Simulation summary

DFT (PBEsol) predicts that Au<sub>3</sub>SnSb<sub>2</sub>(100) (space group I4/mmm, no. 139) (8.0 Å thick layer) has an E<sub>surf</sub> of 0.75 J/m².

r2SCAN meta-GGA gives Sn replacing Al (Sn<sub>Al</sub>) in AlB<sub>2</sub>N<sub>2</sub>P (space group I-4m2, no. 119) (dopant: Sn, 20%) an a-axis lattice constant of 3.155 Å, a lattice parameter c of 12.37 Å, an average of the 4 shortest interatomic distances from the doping site of 2.030 Å and a relative variation of the volume per atom of 9.598 %.

HSE06 hybrid DFT predicts that Sn replacing Al (Sn<sub>Al</sub>) in Mg<sub>6</sub>ZnAl (space group P-6m2, no. 187) (1 in every 6 substituted) has a density of states within about 0.4 eV of the Fermi energy of 0.326 states/eV per atom.

HSE12s gives a neutral vacancy on the La sublattice (V<sub>La</sub>) in LaPdGa (space group P-6m2, no. 187) (36-atom simulation cell) a density of states within about 0.4 eV of the Fermi energy of 0.660 states/eV per atom.

DFT (PBEsol) predicts that P substituting for S in Hf4SeS (space group P-6m2) (1 in 4) has a density of states within about 0.4 eV of the Fermi energy of 0.377 states/eV per atom.

SOGGA gives ScZrSi (space group P4/nmm, no. 129) (remark: doubtful: it includes the strain energy of another functional's geometry) an enthalpy of formation of -0.68 eV atom⁻¹.

DFT (PBEsol) gives a neutral vacancy on the Mn sublattice (V<sub>Mn</sub>) in CuMnSeTe (space group Cm, no. 8) (32-atom simulation cell) a mean outward relaxation of the nearest neighbours around the defect of -0.202 Å and a maximum atomic displacement in the host lattice of 0.257 Å.

MACE-MPA-0+D3(BJ) (machine-learned potential) gives NbTeSeI2 (space group C2/m) (remark: without LO-TO splitting) a highest-frequency Γ mode without LO–TO splitting of 275 cm^-1.

DFT (PBEsol) predicts that Mg3Nb2O7F (space group Cm) (middle pair) has an a-axis lattice constant of 12.30 Å, a unit cell dimension b of 5.900 Å, a lattice parameter c of 10.34 Å and a shortest F–F distance of 4.488 Å.

MACE-MPA-0 (machine-learned potential) predicts that uranium arsenide (space group Fm-3m, no. 225) has a volume per atom of 24.1 Å3/atom. As measured, it has a volume of 23.96 Å³/atom (diffraction).

r2SCAN meta-GGA gives Ni substituting for Co in Sc2CoAl3 (space group P63/mmc) (16.7% Ni) an a-axis lattice constant of 5.266 Å, a lattice parameter c of 8.233 Å, an average of the 6 shortest interatomic distances from the doping site of 2.556 Å and a relative variation of the volume per atom of 0.159 %.

DFT (PBEsol) predicts that Ti<sub>4</sub>CuGaN<sub>2</sub>(11-20) (space group P-6m2, no. 187) (5.9 Å thick layer) has an E<sub>surf</sub> of 2.24 J/m².

DFT (PBEsol) predicts that Ta2V2CN3 (space group P3m1) has a density of states within about 0.4 eV of the Fermi energy of 0.673 states/eV per atom.

MACE-MPA-0 (machine-learned potential) predicts that ThCuPO (space group P4/nmm, no. 129) has a volume per atom of 15.8 Å3/atom.

HSE06 hybrid DFT gives N replacing S (N<sub>S</sub>) (next to 2 Ag and 2 Ga) in AgGa<sub>2</sub>S<sub>3</sub>I (space group Cm, no. 8) (1 in every 15 substituted) an a-axis lattice constant of 12.78 Å, a unit cell dimension b of 3.734 Å, a lattice parameter c of 7.208 Å, an average of the 4 shortest interatomic distances from the doping site of 2.087 Å and a relative variation of the volume per atom of -3.187 %.

HSE06 hybrid DFT predicts that Sb substituting for S (site 2 of 3) in a sheet of Sn2S3Te (1 in 18) (remark: doubtful: it includes the strain energy of another functional's geometry) has a substitution energy E<sub>sub</sub> of 1.72 eV.